Simulation summary

Formula  Space group  experiment  Functional  Average volume per atom [Å^3/atom]
Ag2HgSnSe2S2  C2, monoclinic  -  r2SCAN+rVV10  25.7
Zr2Ta2C3N  I4/mmm, tetragonal  -  DFT (r2SCAN)  11.8
ordered Mg0.5Zn0.5Se  P-4m2, tetragonal  -  DFT (r2SCAN)  24.4
Ti7In2Ga2B8  Pmn21  -  DFT (PBEsol)  12.0
CuGeAsTe  Pmn21, orthorhombic  -  DFT (r2SCAN)  24.3
α-CuV2O6  P-1, triclinic  -  r2SCAN+U+rVV10  10.7
PdAuRe2N4  Pmm2, orthorhombic  -  DFT (r2SCAN)  11.4
MoAlB MAB phase  -  volume = 11.61 Å³/atom (diffraction)  DFT (r2SCAN)  11.6